Formula & Symmetry & observed & Method & Enthalpy of formation [eV per atom] \\
\hline
trigonal Ir2MnHf3 & P-3m1 & - & r²SCAN & -0.7 \\
orthorhombic ScAsS & Pnma & - & r2SCAN+rVV10 & -1.6 \\
orthorhombic Lu2Se2S & Immm & - & HSE06+D3 & -2.1 \\
orthorhombic InMg2AgS4 & Pmn2_1 & - & r²SCAN & -1.1 \\
cubic Rb2GeTeO6 & Fm-3m & - & r²SCAN & -1.3 \\
tetragonal AlRu3Si2 & P4/mmm & - & r²SCAN & -0.7 \\
tetragonal SrO2 & I4/mmm & formation enthalpy -633.4 kJ/mol, or -2.188 eV/atom (298 K) & r2SCAN+rVV10 & -2.2 \\
orthorhombic PtHfSi & Pnma & - & r²SCAN & -1.2 \\
triclinic Cu2Ti3VP6O24 & P1 & - & r2SCAN+U & -2.5 \\
CsTeSe3 & P21/c & - & r2SCAN+rVV10 & -0.6 \\
rhombohedral Hf2PbBaO6 & R3 & - & HSE06 & -3.0 \\
tetragonal AlY2LiO & P4/mmm & - & r²SCAN & -1.5 \\
rhombohedral NaOCN & R3m & formation enthalpy -405 kJ/mol (298.15 K, critically evaluated thermochemical data) & HSE06+D3 & -1.0 \\
tetragonal La2Te & I4/mmm & - & r2SCAN+rVV10 & -1.2 \\
orthorhombic Ir2Sc7Te2 & Imm2 & - & r²SCAN & -1.0 \\
hexagonal NbSmB4 & P6/mmm & - & r²SCAN & -0.7 \\
double perovskite TaInCa2O6 & - & - & r2SCANh & -3.0 \\
tetragonal CrNa2RbO4 & I-42m & - & r2SCAN+U & -2.0 \\
spinel MoNa2O4 & - & formation enthalpy -1466 kJ/mol, or -2.171 eV/atom (298 K) & HSE06 & -2.1 \\
LuSbS3 & P21/m & - & r2SCAN+D4 & -1.3 \\
CaSnTeO6 & P312 & - & r²SCAN & -1.9 \\
tetragonal Bi3In5 & I4/mcm & - & LDA & 0.0 \\
monoclinic Ca3Si2O7 & P2_1/c & formation enthalpy -3942.6 kJ/mol (rankinite, 298 K) & r²SCAN & -3.3 \\
orthorhombic SiS & Pnma & - & optB86b-vdW & -0.3 \\